DFT results

tetragonal perovskite NaTaO3 by r2SCAN meta-GGA -> density 7.05 g/cm³, energy above competing phases 9 meV/atom, cohesive energy 6.38 eV/atom [measured: NaTaO3 (Pnma): density = 7.127 g/cm³ (single crystal)]
Li2ZnSnS4 (Pc) by HSE06 hybrid DFT -> theoretical band gap 3.37 eV [measured: band gap = 2.87 eV (powder, diffuse reflectance)]
Sr3Si2As4 (C2/c) by r2SCAN meta-GGA -> shear modulus 32 GPa, Young's modulus 78 GPa
ZrSeS (#156) by HSE06 hybrid DFT -> theoretical band gap 1.32 eV [measured: ZrSeS (P-3m1): band gap = 1.46 eV (single crystal, n-type, approximate)]
baryte (BaSO4), (210)-oriented surface by r2SCAN meta-GGA -> ionization potential 7.14 eV
TbPO4 (P21/c), (011) surface by r2SCAN meta-GGA -> surface energy 0.65 J/m²
La2PtGe3 (#164) by r2SCAN meta-GGA -> formation energy -1.06 eV per atom
pyrochlore Gd2Ti2O7, (110)-oriented surface by r2SCAN meta-GGA -> ionization potential 5.92 eV
SrGd2O4 (#62) by HSE06 hybrid DFT -> Young's modulus in HSE06 154 GPa, shear modulus in HSE06 61 GPa, bulk modulus 109 GPa
K2HgSnSe4 (#121) by AFQMC on cohesion (with the RPA's size correction) -> cohesive energy by AFQMC 2.88 eV per atom, share of the cohesive energy that comes from correlation 45 %
CoIn2O4 (Fd-3m) by r²SCAN+U -> shear modulus 61 GPa, Young's modulus 162 GPa
ordered MgTe0.5Se0.5 (#160) by derived from G₀W₀@HSE06 -> widening of HSE06's gap by G0W0 0.99 eV
ordered MgSe0.8S0.2 (#71) by r2SCAN meta-GGA -> volume 19.9 Å³ per atom
Y2Si2O7 (Fd-3m) by G₀W₀@r²SCAN -> least direct gap by G0W0 from r2SCAN 7.78 eV, excess of the least direct gap over the band gap by G0W0 from r2SCAN 0.12 eV
MgZn2O3 (Imm2) by HSE06 hybrid DFT -> theoretical band gap 3.23 eV [measured: MgZn2O3 (alloy, P63mc): band gap = 3.99 eV (film, optical transmission)]
PtGeSe (#29) by HSEsol -> formation energy -0.71 eV per atom
β-GaO(OH) (#31) by r²SCAN+rVV10 -> density 5.47 g/cm³, energy above competing phases 10 meV/atom, cohesive energy 4.54 eV/atom [measured: GaO(OH) (orthorhombic, Pnma): density = 5.23 g/cm³ (298 K)]
monoclinic Cr5Te8 by r2SCAN meta-GGA -> largest atomic moment 3.30 μB, magnetisation 0.50 T, size of the spin polarisation at Fermi level 49 %, lead of parallel spins over the best other order 20 meV per magnetic atom [measured: CrTe1.6 (alloy, C2/m): saturation moment per atom = 0.9231 μB (saturation magnetization)]
MnNi2 (#141) by r2SCAN meta-GGA (remark: the magnetic order is undecided) -> largest atomic moment 3.56 μB, magnetisation 1.65 T, size of the spin polarisation at Fermi level 35 %, lead of parallel spins over the best other order 2 meV per magnetic atom
Sc6SbSe5 (#12), (131)-oriented surface by r2SCAN meta-GGA -> surface energy 0.51 J/m²
ZrTa2B6 (#191), temperature: 1600 by PET-MAD, by classical dynamics -> mean linear thermal expansion from 300 K to 1600 K in dynamics under a universal potential 10.6 10⁻⁶/K
Si(CN2)2 (#224) by r2SCAN meta-GGA -> net magnetic moment 0.00 μB per atom
MnGaAl (#129), (001)-oriented surface by r2SCAN meta-GGA -> surface energy 1.25 J/m²
Co3Si (P63/mmc), (0001) surface, no spin by DFT (PBEsol) -> surface energy 2.57 J/m²
half-Heusler ScPdSb (F-43m) by HSE06 hybrid DFT -> theoretical least direct gap 1.44 eV
GdCrB4 (#55) by r²SCAN+rVV10 (remark: the magnetic order is undecided) -> largest atomic moment 6.95 μB, magnetisation 0.00 T, size of the spin polarisation at Fermi level 0.00 %, lead of parallel spins over the best other order -122 meV per magnetic atom
Sr2Cu4Zn5 (#69) by r2SCAN meta-GGA -> bulk modulus 61 GPa
Sr2BN2Br (R-3m) by r2SCAN meta-GGA -> bulk modulus 49 GPa
Ti4Zn3Al (Pmmm) by r2SCAN meta-GGA -> resistivity times mean free path 14.5 10⁻¹⁶ Ω m², resistivity times mean free path, along the best axis 11.3 10⁻¹⁶ Ω m², resistivity times mean free path, along the worst axis 22.0 10⁻¹⁶ Ω m², spin polarisation of the current, negative for the minority spin 0.00 %
LiPH2Se2 (#12) by HSE06 hybrid DFT -> theoretical band gap 2.62 eV
MnNiAl2 (#139) by r2SCAN meta-GGA -> formation energy -0.42 eV per atom
Bi2Po3 (#166) by r²SCAN+rVV10 -> theoretical band gap 0.00 eV